First-principles data

ZrIr2In [P4/mmm] was studied in MACE-MPA-0 (machine-learned potential) (remark: without LO-TO splitting), where its top zone-centre optical mode equals 204 cm-1.

NbMoSe3Te [P3m1] was studied in rev-vdW-DF2 (remark: without LO-TO splitting), where its top zone-centre optical mode equals 297 cm-1.

Cu3Au2Sn [C2/m] was studied in DFT (r2SCAN) (remark: without LO-TO splitting), where its top zone-centre optical mode equals 189 cm-1.

Within PET-MAD-S 1.6 (machine-learned potential), BaCd2AuZn [I4mm] (remark: without LO-TO splitting) is found to have a top zone-centre optical mode of 153 cm-1.

Within DFT (r2SCAN), CdCuOS [P4/nmm] (+1.5% biaxial strain in the (100) plane, other dimensions held) (remark: without LO-TO splitting) is found to have a top zone-centre optical mode of 585 cm-1.

Within DFT (PBEsol), BeCd2ZnTe4 [R3m] (remark: without LO-TO splitting) is found to have a top zone-centre optical mode of 461 cm-1.

Within r2SCAN+rVV10, SnBr2 [C2/m] (at 6 GPa) (remark: without LO-TO splitting) is found to have a top zone-centre optical mode of 180 cm-1.

Within hybrid DFT (HSE06), MgZnS2 [I-42d] (+1% uniaxial strain along [110]) (remark: without LO-TO splitting) is found to have a top zone-centre optical mode of 349 cm-1.

Sr2SiO4 [I4/mmm] was studied in DFT (PBEsol) (remark: without LO-TO splitting), where its top zone-centre optical mode equals 619 cm-1.

Nb3V2Cr [Cmmm] (+3.6% biaxial strain in the (001) plane) was studied in hybrid DFT (HSE06) (remark: without LO-TO splitting), where its top zone-centre optical mode equals 268 cm-1.

Gd5In [P4/mmm] was studied in DFT (PBEsol) (remark: without LO-TO splitting), where its top zone-centre optical mode equals 121 cm-1.

Within DFT (r2SCAN), AlB4N4P [R3m] (remark: without LO-TO splitting) is found to have a top zone-centre optical mode of 1155 cm-1.

Within DFT (PBEsol), HfGa2Al3 [P-4m2] (remark: without LO-TO splitting) is found to have a top zone-centre optical mode of 311 cm-1.

BeCu2Cl4 [I-42m] was studied in GFN1-xTB (tight binding) (remark: without LO-TO splitting), where its top zone-centre optical mode equals 550 cm-1.

Within DFT-LDA, InGaS2Se [Cmc21] (-2.25% uniaxial strain along [010], other dimensions held) (remark: without LO-TO splitting) is found to have a top zone-centre optical mode of 387 cm-1.

In2TeSe [Cm] (+3% uniaxial strain along [010]) was studied in optB88-vdW (remark: doubtful: it relaxed to a cell whose proportions differ from the given one's by over 8%; without LO-TO splitting), where its top zone-centre optical mode equals 188 cm-1.

Within DFT (PBEsol), Ag2ZnSnS4 [I-42m] (remark: without LO-TO splitting) is found to have a top zone-centre optical mode of 329 cm-1.

CdZn3Hg2S5Se [Cm] (+1.2% biaxial strain in the (001) plane) was studied in PET-MAD-S 1.6+D3(BJ) (machine-learned potential) (remark: without LO-TO splitting), where its top zone-centre optical mode equals 319 cm-1.

CaLaRuNi [Amm2] was studied in PET-OMat-S (machine-learned potential) (remark: without LO-TO splitting), where its top zone-centre optical mode equals 246 cm-1.

Within DFT (r2SCAN), Cd3ZnSe4 [P-43m] (at 10 GPa) (remark: without LO-TO splitting) is found to have a top zone-centre optical mode of 251 cm-1.

Ca3LaFe4C4 [I4mm] (-1.5% biaxial strain in the (100) plane) was studied in DFT (r2SCAN) (remark: without LO-TO splitting), where its top zone-centre optical mode equals 642 cm-1.

CdIr2Sn2 [P-3m1] was studied in hybrid DFT (HSE06) (remark: without LO-TO splitting), where its top zone-centre optical mode equals 199 cm-1.

Within GAM, Cu2HgIn2Se5 [Cm] (remark: without LO-TO splitting) is found to have a top zone-centre optical mode of 193 cm-1.

Within PET-OMAD-S (machine-learned potential), In5N2PAs2 [R3m] (remark: without LO-TO splitting) is found to have a top zone-centre optical mode of 514 cm-1.

MgAlGaSnAs4 [I-4] (at 2 GPa) was studied in MACE-MPA-0 (machine-learned potential) (remark: without LO-TO splitting), where its top zone-centre optical mode equals 336 cm-1.

Within PET-OMAD-S+D3(BJ) (machine-learned potential), beta-InSe (-0.5% uniaxial strain along [11-20]) (remark: without LO-TO splitting) is found to have a top zone-centre optical mode of 230 cm-1. Measurements on unstrained InSe (P63/mmc) find a highest zone-centre phonon of 227 cm⁻¹ (micro-Raman at room temperature).

K4CdBi2 [R-3m] was studied in WC (remark: without LO-TO splitting), where its top zone-centre optical mode equals 198 cm-1.

Within BEEF-vdW, tetragonal rutile SnO2 (remark: without LO-TO splitting) is found to have a top zone-centre optical mode of 704 cm-1. As measured, it has a highest zone-centre phonon of 782 cm⁻¹ (rutile, single crystal, B2g, Raman active).

ScAl2N3 [I-4m2] was studied in PET-OMAD-S (machine-learned potential) (remark: without LO-TO splitting), where its top zone-centre optical mode equals 736 cm-1.

Within DFT (PBEsol), Pt2Ge2TeS [P21] (remark: without LO-TO splitting) is found to have a top zone-centre optical mode of 297 cm-1.

Within hybrid DFT (HSE06), LaGeN2F [Cmcm] (-2.4% uniaxial strain along [100]) (remark: without LO-TO splitting) is found to have a top zone-centre optical mode of 996 cm-1.

PtAu2 [C2/m] (+2.4% uniaxial strain along [100]) was studied in EAM (force field) (remark: without LO-TO splitting), where its top zone-centre optical mode equals 137 cm-1.